Calculated properties

Within PBEsol, N-site C (C_N) (site 3 of 4) in Ti2NbN3 (Pmmm) (C doping level: 8.33%) is found to have a mean density of states in a window of roughly ±0.4 eV centred on EF of 0.418 states/eV per atom.
Within LDA, ordered InAs0.6Sb0.4 (Cm) (remark: doubtful: it includes the strain energy of another functional's geometry) is found to have an E_f of -0.12 eV/atom.
Fe2Ni3 (C2/m) was studied in PBE, where its cell volume per atom equals 11.2 A^3/atom.
the Hf3C2N(010) surface (Immm) (slab thickness = 6.8 Å) was studied in AM05 (remark: doubtful: it includes the strain energy of another functional's geometry), where its E_surf equals 1.91 J/m².
Within AM05, the LuScP2(110) surface (P4/mmm) (slab thickness = 10.9 Å) is found to have a calculated band-gap energy of 0.00 eV.
Within r2SCAN+rVV10, the (001) surface of NiNbO4 (P2/c) (7.5 Å film) is found to have a magnetic moment per atom of 0.17 μB/atom.
Within PBEsol, the TaNb2Ru9(0001) surface (P-3m1) (slab thickness = 20.0 Å) is found to have an E_surf of 2.59 J/m².
Within rev-vdW-DF2, Mo3ReS5TeSe2 (Pm) is found to have a mass per unit volume of 6.579 g/cm^3, an avg. NN distance rNN of 2.450 angstrom, an a-axis lattice constant of 5.606 angstrom, a length of lattice vector b of 3.256 angstrom, a lattice constant c of 12.72 angstrom and a conventional unit-cell parameter β of 91.11 deg.
S-site P (P_S) (site 2 of 4) in TiMoS4 (R3m) (1/16 substitution) was studied in LDA, where its mean density of states in a window of roughly ±0.4 eV centred on EF equals 0.275 states/eV per atom.
the KO4Br(001) surface (I4_1/a) (slab thickness = 6.5 Å) was studied in RPBE, where its valence band maximum below the vacuum level equals 7.16 eV.
The (100) surface of NbWO4 (Cmmm) (14.0 Å film) was studied in PBEsol, where its E_surf equals 1.48 J/m².
A neutral Pt vacancy (site 1 of 3) in Pt2SSe3 (P-3m1) (36-atom cell) was studied in PBE+D3(BJ), where its mean density of states in a window of roughly ±0.4 eV centred on EF equals 0.305 states/eV per atom.
Within PBE, a (100) slab of vanadium dioxide (thickness of about 9 Å, with substitution of the outermost O by Se) is found to have a magnetic moment per atom of 0.35 μB/atom.
A (010) slab of KO3Cl (thickness of about 8 Å, with substitution of the outermost O by S) was studied in HSE06@PBE, where its valence band maximum below the vacuum level equals 6.98 eV.
Within rev-vdW-DF2, the IrCuAl2(110) surface (Cmme) (slab thickness = 8.7 Å) is found to have a mean density of states in a window of roughly ±0.2 eV centred on EF of 0.388 states/eV per atom.
dibarium nitride (R-3m) was studied in r2SCAN, where its calculated band-gap energy equals 0.00 eV. Measurements on it find a band gap of 0 eV (metallic, no gap).